Computed values

LDA run on ordered In0.5Al0.5S in No. 9 (remark: doubtful) finished: theoretical smallest direct gap = 1.280 eV
HSE06+D3 run on AgScTe2 in No. 115 finished: theoretical band gap = 2.04 eV
TASK run on Ba2B2S5 in P1 (remark: doubtful) finished: mean electron mass = 2.44 electron masses
r²SCAN+D3(BJ)-ATM run on AsCaMgPSr in No. 36 finished: mean electronic relative permittivity = 7.414, long-wavelength refractive index (mean over directions) = 2.723
r2SCAN run on F6LuRh in No. 148 finished: volume = 14.3 Å³ per atom
HSE06 run on AgAuCd2Ga2Te6 in P1 finished: energy of formation = -0.42 eV per atom
r2SCAN run on chalcopyrite CuBSe2 in I-42d finished: shear modulus (Hill average) = 54.38 GPa, Young's modulus (Hill average) = 137.7 GPa, elastic constant C11 = 151.2 GPa, elastic constant C12 = 69.37 GPa, elastic constant C13 = 75.15 GPa, elastic constant C33 = 139.7 GPa
vdW-DF-cx run on CoFeNi4Ta2 in No. 65 finished: density of states within about 0.2 eV of the Fermi level = 0.921 states/eV per atom, spin polarisation near the Fermi level = -57.28 %, largest spin moment on one atom = 1.591 μB
M06-SX run on MgSe4Tl2 in No. 166, at the lattice parameters of MgIn2Se4 finished: theoretical band gap = 1.03 eV
HISS run on In5GaAs4Sb2 in C222 finished: mean electron mass = 0.04 electron masses
optB88-vdW run on HfRu2Si2 in No. 139 finished: density of states within about 0.2 eV of the Fermi level = 0.350 states/eV per atom
HSE06+D3(BJ) run on Ga4Te3Se in P3m1 finished: volume = 27.5 Å³ per atom
M05 run on CsI6InSr in No. 149 finished: theoretical band gap = 3.65 eV
LDA run on Rb2ZrCl6 in R-3 finished: volume = 26.1 Å³ per atom [expt.: Rb2ZrCl6 (Fm-3m): volume = 29.29 Å³/atom (diffraction)]
optB86b-vdW run on Cl2Se2Th in No. 12 (remark: doubtful) finished: hole mass (harmonic mean over directions) = 1.166 m_e
HSE06 run on NbO5V in No. 40, (001) plane strained biaxially by +2.4% finished: theoretical band gap = 3.42 eV
MEAM (force field) run on CaF2-type platinum dialuminide, ε_[001] = -3.6%, uniaxial finished: energy relative to the unstrained cell = -3.728 meV/atom, uniaxial stress, positive in tension = 0.792 GPa
r2SCAN run on GePtTi in No. 186 finished: density of states within about 0.2 eV of the Fermi level = 0.305 states/eV per atom, Drude plasma energy (in the basal plane) = 1.915 eV, resistivity times mean free path, ρλ (mean over directions) = 50.62 10⁻¹⁶ Ω m², resistivity times mean free path, ρλ (in the basal plane) = 50.40 10⁻¹⁶ Ω m², resistivity times mean free path, ρλ (along c) = 51.05 10⁻¹⁶ Ω m²
r2SCAN run on ordered CdS0.75Te0.25 in No. 38 finished: lowest optical phonon at the zone centre (negative if imaginary) = 30.18 cm⁻¹
r2SCAN run on BaPbHf2O6 in Imm2 finished: energy of formation = -3.20 eV per atom
HSE06 run on CoFeGe2Sc in No. 119, (001) plane strained biaxially by -2.25% finished: density of states within about 0.2 eV of the Fermi level = 0.336 states/eV per atom, energy relative to the unstrained cell = 13.19 meV/atom, mean in-plane stress, positive in tension = -6.477 GPa
MACE-MPA-0 (machine-learned potential) run on Cd3Se2SnTe2 in No. 42 finished: energy of formation = -0.38 eV per atom
LDA run on Bi2CdSi in No. 122, ε_[100] = +2%, uniaxial finished: lowest optical phonon at the zone centre (negative if imaginary) = 18.23 cm⁻¹
HSE06 run on Ga3AlN2P2 in R3m finished: theoretical band gap = 0.00 eV